With r2SCAN+U, we obtain for MnMgKF₆ (Cccm, no. 66) a calculated Eg (direct) of 1.53 eV.
Calculations on wolframite-type MoMgO₄ (P2/c, no. 13) with HSE06 yield a calculated Eg (direct) of 3.95 eV. In the lab, MoMgO4 (C2/m) shows an optical gap of 4.97 eV (the energy at which the edge's Urbach tails converge, from 100 to 500 K, by optical absorption, on a single crystal).
Calculations on Cu₃LaO₆ (Cccm, no. 66) with r²SCAN yield a calculated Eg (direct) of 1.03 eV.
With r2SCAN+U, we obtain for CrFe₂Ni₃O₇F (Imma, no. 74) a calculated Eg (direct) of 2.49 eV.
Calculations on TiCu₂O₅ (Cmcm, no. 63) with r²SCAN yield a calculated Eg (direct) of 0.97 eV.
Calculations on Ni₄HgO₅ (P6₃/mmc, no. 194) with r2SCAN+U yield a calculated Eg (direct) of 1.40 eV.
Calculations on ZrMgTe₃ (C2/m, no. 12) with r2SCAN+rVV10 yield a calculated Eg (direct) of 0.54 eV.
With r2SCAN+rVV10, we obtain for TlKBr₄ (Pnna, no. 52) a calculated Eg (direct) of 2.08 eV.
With HSE06, we obtain for AgI (Fm-3m) a calculated Eg (direct) of 3.43 eV. Experimentally, AgI (wurtzite, P63mc) has a band gap of 2.8 eV (300 K).
With HSE06, we obtain for NiTeO₃ (R3̄, no. 148) a calculated Eg (direct) of 3.74 eV.
With r²SCAN, we obtain for Hf₂SiO₆ (P1̄, no. 2) a calculated Eg (direct) of 5.42 eV.
Calculations on BeMgSe₂ (Pmn2₁, no. 31) with r2SCAN+rVV10 yield a calculated Eg (direct) of 2.09 eV.